Calculations on Co4Sn5 (space group Fmmm) with r2SCAN yield a calculated VBM–CBM gap of 0.00 eV.
With r2SCAN, we obtain for Sc2SeS2 (space group C2/m) a calculated VBM–CBM gap of 0.95 eV.
With HSE06, we obtain for BiNbReO6 (space group Pc) a calculated VBM–CBM gap of 1.85 eV.
Calculations on cubic Ag3AuTe2 (space group I4132) (start: r²SCAN) with GW (G₀W₀@r²SCAN) yield a calculated VBM–CBM gap of 0.65 eV. Experiment gives it a band gap of 0.58 eV (cubic petzite, powder, 300 K, UV-Vis-NIR diffuse reflectance).
With DD-r²SCANH with spin-orbit coupling, we obtain for Ca2SnS4 (space group Fdd2) a calculated VBM–CBM gap of 2.28 eV. In the lab, Ca2SnS4 (orthorhombic) shows a band gap of 2.32 eV.
With r²SCAN+rVV10, we obtain for Mg<sub>3</sub>TiSe<sub>5</sub> (magnesium titanium selenide) (space group C2/c) a calculated VBM–CBM gap of 0.65 eV.
Calculations on Cu<sub>2</sub>HgRuSe<sub>4</sub> (copper mercury ruthenium selenide) (space group P2/m) with r²SCAN+rVV10 yield a calculated VBM–CBM gap of 0.00 eV.
With r2SCAN, we obtain for the Zr-Co-Cd compound ZrCo<sub>4</sub>Cd (space group F-43m) a calculated VBM–CBM gap of 0.00 eV.
Calculations on BiCdO<sub>2</sub>Br (space group I4mm) with HSE06 yield a calculated VBM–CBM gap of 2.64 eV. Measurements on BiCdO2Br (alloy, I4/mmm) find a band gap of 2.76 eV (nanostructure, diffuse reflectance).
With DD-RSH-CAM with spin-orbit coupling, we obtain for LaMoN<sub>3</sub> (lanthanum molybdenum nitride) (space group Pna2<sub>1</sub>) a calculated VBM–CBM gap of 2.35 eV.
With r2SCAN, we obtain for Ba<sub>2</sub>Sr<sub>2</sub>BeO<sub>5</sub> (barium strontium beryllium oxide) (space group P-1) a calculated VBM–CBM gap of 3.47 eV.
Calculations on MoMnSb2 (space group P21/m) with r2SCAN yield a calculated VBM–CBM gap of 0.00 eV.
Calculations on the Co-Zn compound Co<sub>2</sub>Zn<sub>3</sub> (space group P4<sub>1</sub>32) with r2SCAN yield a calculated VBM–CBM gap of 0.00 eV.
With r2SCAN, we obtain for ErFeZn2 (space group Cmm2) (remark: 4f levels left out) a calculated VBM–CBM gap of 0.00 eV.
Calculations on Co2Be (space group I4/mcm) with PBEsol yield a calculated VBM–CBM gap of 0.00 eV.
Calculations on SbS2 (space group P21) with G0W0 with spin-orbit coupling yield a calculated VBM–CBM gap of 1.90 eV.
Calculations on CsBaSi2NH6F22 (space group P1) (start: HSE06) with GW (G₀W₀@HSE06) yield a calculated VBM–CBM gap of 11.32 eV.
With r2SCAN, we obtain for LaAl<sub>4</sub>Si<sub>3</sub> (lanthanum aluminum silicide) (space group P-3) a calculated VBM–CBM gap of 0.00 eV.
Calculations on lithium manganese(III) oxide (space group I4<sub>1</sub>/a) with r²SCANh yield a calculated VBM–CBM gap of 2.35 eV.
With HSE06, we obtain for V<sub>6</sub>SiO<sub>8</sub> (space group P6<sub>3</sub>mc) a calculated VBM–CBM gap of 2.77 eV.
With HSE06, we obtain for Mg2Al4Se7S (space group R3m) a calculated VBM–CBM gap of 2.11 eV.
With r2SCAN, we obtain for the Li-Mn-Al compound Li<sub>3</sub>Mn<sub>8</sub>Al<sub>5</sub> (space group Pm-3m) a calculated VBM–CBM gap of 0.00 eV.
With HSE06, we obtain for ordered MoTe<sub>0.5</sub>S<sub>3.5</sub> (space group P1) a calculated VBM–CBM gap of 1.73 eV.
Calculations on LiAgTi<sub>2</sub>N<sub>2</sub>S<sub>2</sub> (space group Pmm2) with r²SCANh yield a calculated VBM–CBM gap of 0.67 eV.
With r²SCAN+rVV10, we obtain for CrBi<sub>3</sub>As (chromium bismuth arsenide) (space group P3) a calculated VBM–CBM gap of 0.00 eV.
With HSE06, we obtain for Sc<sub>3</sub>BeC<sub>2</sub>H<sub>2</sub>F (space group P6<sub>3</sub>mc) a calculated VBM–CBM gap of 0.83 eV.
With r2SCAN, we obtain for CaLa<sub>2</sub>Fe<sub>3</sub>Ru<sub>3</sub>Si<sub>6</sub> (space group I-4m2) a calculated VBM–CBM gap of 0.00 eV.
Calculations on manganese sulfide (space group P4/nmm) with HSE06 yield a calculated VBM–CBM gap of 2.99 eV.
With HSE06+D3, we obtain for Bi<sub>2</sub>CuInO<sub>6</sub> (bismuth copper indium oxide) (space group P-1) a calculated VBM–CBM gap of 2.82 eV.
Calculations on RbMn<sub>2</sub>AsTe (space group I4mm) with HSE06 yield a calculated VBM–CBM gap of 1.77 eV.
With HSE06, we obtain for Cs<sub>2</sub>Mn<sub>6</sub>GeS<sub>5</sub> (space group Fmm2) a calculated VBM–CBM gap of 1.77 eV.
Calculations on BiSc<sub>2</sub>Se<sub>5</sub> (bismuth scandium selenide) (space group C2/m) with r²SCAN+rVV10 yield a calculated VBM–CBM gap of 0.93 eV.